Calculated properties

| crystal | symmetry | case | theory | remark | result | experiment |
|---|---|---|---|---|---|---|
| FeTaTe3 | P21/m | - | MS-B86bl | doubtful: it includes the strain energy of another functional's geometry | formation energy -0.26 eV per atom | - |
| LaPt2Al | R-3m | - | HSE06 | - | density of states within about 0.2 eV of the Fermi level 0.439 states/eV per atom; mean Fermi velocity 6.453 10⁵ m/s; shear modulus (Hill average) 37.00 GPa; Young's modulus (Hill average) 99.64 GPa; elastic constant C11 182.1 GPa; elastic constant C12 86.47 GPa | - |
| monoclinic Sn₃GeS₄ | Pm | lattice fixed to that of Sn₃GeSe₄ | r2SCAN+rVV10 | - | computed band gap 1.58 eV | Ge0.25Sn0.75S (Pnma): band gap 1.27 eV (nanostructure, diffuse reflectance) |
| cubic ZrRuSe | F4̄3m | lattice fixed to that of ZrRuTe | PBEsol | - | lowest optical phonon at the zone centre (negative if imaginary) 128.9 cm⁻¹ | - |